Simulation summary

NaCaLuH6 [P-6], -1.5% biaxial strain in the (0001) plane by DFT-PBEsol => energy relative to the unstrained structure 1.732 meV/atom, average in-plane normal stress (+ tensile, − compressive) -1.796 GPa
Lu2Hf2O7 [C2/m] by DFT-PBEsol => low-frequency dielectric constant 10.2
Rb3WO3F3 [R3, #146] by DFT-PBEsol => compression modulus 32 GPa
Y4S2TeSeH4 [C2/m, #12] by PET-OMAD-S (machine-learned potential) (remark: without LO-TO splitting) => maximum zone-center phonon frequency (no LO-TO splitting) 1252 cm^-1
TiVS2Se2 [P-3m1, #164] by rVV10 => elastic modulus C13 15.65 GPa, elastic modulus C33 48.40 GPa, elastic modulus C44 14.67 GPa, maximum site-projected spin moment 0.854 μB, ν (Hill average) 0.227
La4O4TeS [Cmmm, #65], biaxially strained by -0.8% in the (100) plane by DFT-PBEsol (remark: without LO-TO splitting) => maximum zone-center phonon frequency (no LO-TO splitting) 541 cm^-1
RbAuC2 [P42/mmc, #131] by DFT (r2SCAN) => volume per atom 26.7 Å3/atom
thallium(I) iodate [R3m, #160] by DFT (r2SCAN) => length of lattice vector a 6.311 Å, length of lattice vector c 8.067 Å, calculated density 6.790 g/cm³, average nearest-neighbor distance 2.041 Å, average bond length from I to its 3 closest atoms 1.820 Å; vs lab value: a = 6.344, c = 7.925 Å (298 K, X-ray powder diffraction), density 6.8 g/cm³ (trigonal)
V2CSb [P63/mmc, #194] by mBEEF => volume per atom 13.2 Å3/atom
Co2InGe2 [P-3m1, #164] by PET-OMat-S (machine-learned potential) => Hill shear modulus 33.68 GPa, Young's modulus E in the Hill approximation 92.03 GPa, elastic modulus C11 142.8 GPa, elastic modulus C12 84.36 GPa, elastic modulus C13 74.71 GPa, elastic modulus C33 333.9 GPa
Rb5AuO2Te [P4/mmm, #123], in the K5AuO2Te lattice by DFT (r2SCAN) => average nearest-neighbor distance 2.559 Å, average of the 2 shortest interatomic distances from the Rb site 2.687 Å
Mg2Cd3S5 [R3m, #160], under 2 GPa pressure by DFT (r2SCAN) => volume change -3.069 %
discandium carbide [P-3m1, #164] by PET-OMat-S (machine-learned potential) => minimum optical phonon frequency ω_min at the Γ point (imaginary modes negative) 198.3 cm^-1
Hf2GaC [R-3m, #166], +0.75% axial strain in the [11-20] direction by SevenNet-l3i5 (machine-learned potential) => minimum optical phonon frequency ω_min at the Γ point (imaginary modes negative) 103.5 cm^-1
In2Al2P3As [Pmm2] by hybrid DFT (HSE06) => calculated band gap 1.89 eV
Ta4NiIr7 [C2/m], -1% biaxial strain in the (001) plane by DFT (r2SCAN) => minimum optical phonon frequency ω_min at the Γ point (imaginary modes negative) 58.77 cm^-1